DFT results

[DD-r²SCANH] BiGaO2S (space group P4mm): calculated direct gap E_g,dir = 3.914 eV
[HSE] o-HfO2 (space group Pca21), -4.5% strain applied along the [001] axis: calculated direct gap E_g,dir = 6.078 eV [experimental value: unstrained HfO2 (phase not stated): smallest direct gap = 5.9 eV]
[r²SCAN+D3(BJ)] ZrO2 (space group C2/m), same cell size and shape as TiO2: calculated direct gap E_g,dir = 4.531 eV [experimental value: unstrained ZrO2 (monoclinic, P21/c): smallest direct gap = 5.3 eV (electron energy loss spectroscopy)]
[GLLB-SC] GeSi2 (space group P-3m1), (0001) in-plane biaxial strain of -3%: calculated direct gap E_g,dir = 1.784 eV
[HISS] Cu2CdGeSe2Te2 (space group Fmm2): calculated direct gap E_g,dir = 0.918 eV
[LDA] ordered Sn0.5Ge0.5S0.5Se0.5 (space group R3m), external pressure of 1 GPa: calculated direct gap E_g,dir = 0.340 eV
[HSE] ordered YIn0.5Al0.5N2 (space group P3m1): calculated direct gap E_g,dir = 2.073 eV
[WC] ordered LiMgSb0.5P0.5 (space group P4mm): calculated direct gap E_g,dir = 0.847 eV
[mTASK] LuO2 (space group Immm): calculated direct gap E_g,dir = 5.453 eV
[HSE] w-BN (space group P63mc), +1.2% strain applied along the [1-100] axis: calculated direct gap E_g,dir = 9.739 eV [experimental value: BN (hexagonal (h-BN), P63/mmc): smallest direct gap = 6.45 eV (film, doped, 300 K, photocurrent excitation spectroscopy)]
[HSE] Li2PbS3 (space group Imm2), same cell size and shape as Li2SnS3: calculated direct gap E_g,dir = 2.075 eV
[RS-DDH] BClBrI (space group P21/m), external pressure of 3 GPa: calculated direct gap E_g,dir = 5.084 eV
[HSE] SnHgS2 (space group P3m1), +1.5% strain along the [11-20] axis, no transverse cell relaxation (remark: doubtful: two programs disagree under PBEsol): calculated direct gap E_g,dir = 1.011 eV
[HSE] Cs3Ag3P2 (space group R-3m): calculated direct gap E_g,dir = 2.141 eV
[HISS] Ag3PS4 (space group Pmn21), +1% biaxial strain in the (100) plane: calculated direct gap E_g,dir = 2.740 eV [experimental value: unstrained Ag3PS4 (Pmn21): band gap = 2.43 eV (powder, diffuse reflectance)]
[rev-vdW-DF2] PN (space group P1): calculated direct gap E_g,dir = 2.073 eV
[HSE06+D3(BJ)] PSeBr (space group R3m): calculated direct gap E_g,dir = 1.447 eV, harmonic average of the effective mass of holes over crystal directions = 0.510 m_0
[GW (G0W0 from r²SCAN)] MgGa4As4Se (space group R3m): calculated direct gap E_g,dir = 1.347 eV
[DD-r²SCANH] K2ZnGeO4 (space group I-4), same cell size and shape as K2CdGeO4: calculated direct gap E_g,dir = 6.229 eV
[TPSSh] TiSi2C3 (space group Pmm2), same cell size and shape as ZrSi2C3: calculated direct gap E_g,dir = 2.111 eV
[r²SCAN+D3(BJ)] Rb2SrCd2S4 (space group C2/m), (001) in-plane biaxial strain of +2%: calculated direct gap E_g,dir = 2.076 eV
[BEEF-vdW] Na3AuO (space group Pm-3m), (001) in-plane biaxial strain of +3%: calculated direct gap E_g,dir = 1.027 eV
[HSE] antiperovskite Li3TeH: calculated direct gap E_g,dir = 4.565 eV
[HSE] RbLaIn2Cl6 (space group R3): calculated direct gap E_g,dir = 4.702 eV, harmonic average of the effective mass of holes over crystal directions = 1.945 m_0, G_VRH = 2.88 GPa, polycrystalline Young's modulus (Hill) = 7.90 GPa, single-crystal elastic constant C11 = 17.29 GPa, single-crystal elastic constant C12 = 13.10 GPa
[revTPSS] Mg2CdZnO4 (space group R-3m), at 10 GPa: calculated direct gap E_g,dir = 2.059 eV
[LDA] KSbS2 (space group C2/c), +0.75% strain applied along the [010] axis: calculated direct gap E_g,dir = 1.549 eV [experimental value: unstrained KSbS2 (C2/c): band gap = 1.67 eV (polycrystal, 300 K, database entry flagged as not calculated)]
[HSE06+D3(BJ)] ordered In0.75Ga0.25Se0.5S0.5 (space group R3m): calculated direct gap E_g,dir = 1.496 eV, harmonic average of the effective mass of holes over crystal directions = 0.311 m_0, G_VRH = 20.52 GPa, polycrystalline Young's modulus (Hill) = 51.52 GPa, single-crystal elastic constant C11 = 88.37 GPa, single-crystal elastic constant C12 = 27.44 GPa
[DD-RSH-CAM] rock salt MgO, +2.25% strain along the [111] axis, no transverse cell relaxation: calculated direct gap E_g,dir = 8.151 eV [experimental value: unstrained MgO (Fm-3m): band gap = 7.7 eV (direct, optical)]
[HSE] MgTiF6 (space group Fm-3m), same cell size and shape as MgZrF6: calculated direct gap E_g,dir = 6.584 eV
[AM05] ordered Sr0.5Ca0.5O (space group R-3m), (11-20) in-plane biaxial strain of -3%: calculated direct gap E_g,dir = 3.382 eV
[DD-RSH-CAM+SOC] Cs2YbCl4 (space group I4/mmm): calculated direct gap E_g,dir = 6.701 eV
[HSE] Rb5AuI4 (space group I4/mmm): calculated direct gap E_g,dir = 3.522 eV